Computed values

tetragonal FePd7 [I4/mmm] by r2SCAN -> calculated band-gap energy 0.00 eV
hexagonal CaMgTl [P-62m] by r2SCAN -> spectral bandwidth of optical hyperbolicity 0.27 eV, metric chroma (C*) 4, CIELAB lightness 83, CIELAB red–green component 4, b* (yellowness/blueness) 2, minimum ħω_p over polarizations 2.55 eV
Ca2PO3N [Pnma] by r2SCAN -> V/N 12.3 Å3/atom
triclinic ScMoO4 [P-1] by HSE06 -> calculated band-gap energy 1.92 eV
triclinic Gd3CuO6 [P-1], element: Cu by PBEsol+U+V (U and V by linear response) -> largest atomic magnetic moment from PBEsol+U+V 6.78 μ_B
orthorhombic Al4CO4 (aluminum tetraoxycarbide) [Cmc2_1] by HSE06 -> V/N 12.4 Å3/atom; vs lab value: volume = 12.46 Å³/atom (diffraction)
stannite CuZn2GaSe4 [I-42m] by HISS -> HISS-predicted energy gap 2.27 eV, offset of the lowest direct gap above the band gap calculated with HISS 0.00 eV
orthorhombic Co2Mn3O8 [Pmn2_1] by Boltzmann equation in r²SCAN+U (remark: without scattering by spins) -> κ_lat anisotropy ratio (max/min) at room temperature from BTE calculations using r2SCAN with a Hubbard U correction 2.19, minimum over directions of the lattice thermal conductivity κ_l at room temperature from Boltzmann transport using r2SCAN with a Hubbard U correction 10.42 W/(m K), isotropically averaged lattice contribution to the thermal conductivity at room temperature (DFT+U, r2SCAN functional) 18.4 W/(m K)